Simulation summary

1. Ag₈Hg₁₆In₇RhSe₃₂ (P1), nonmagnetic calculation: r²SCAN+rVV10 ΔE_f -0.3 eV atom⁻¹
2. intermetallic Ta₂Nb₃ (I4/mmm), (110) surface: r²SCAN γ_surf 2.3 J/m2
3. tetragonal CaTiO₃ perovskite: r²SCAN+rVV10 average volume per atom 11 Å³/atom; vs observed: volume 11.76 Å³/atom (298 K, diffraction)
4. Ag₂CdSiSe₃S (Cm): G0W0 with the Wannier-Mott model (from r²SCAN) (remark: with the binding by the Wannier-Mott model) lowest direct exciton energy (G0W0+BSE) 1.74 eV